DFT results

With HSE06 hybrid DFT, we obtain for tetragonal GePt2SiTi2 (P-4m2) (-3.6% axial strain along [100] at fixed cross-section) a computed smallest direct gap of 1.512 eV.
With rVV10, we obtain for orthorhombic ordered SnS0.5Se0.5 (Pmn2_1) an electron band mass of 0.21 m_e.
Calculations on trigonal hafnium(IV) carbide (P3m1) with DFT-LDA yield a formation enthalpy of 0.40 eV/atom. In experiments on HfC (NaCl type, Fm-3m), the formation enthalpy is -219 kJ/mol.
Calculations on 2H-tungsten(IV) selenide (under biaxial strain of -1.5% in the (0001) plane) with PBE+D3(BJ) (remark: without LO-TO splitting) yield a highest phonon wavenumber at q = 0 (without LO–TO splitting) of 309 cm^-1. Measurements on unstrained WSe2 (P63/mmc) find a highest zone-centre phonon of 310 cm⁻¹ (resonant Raman scattering).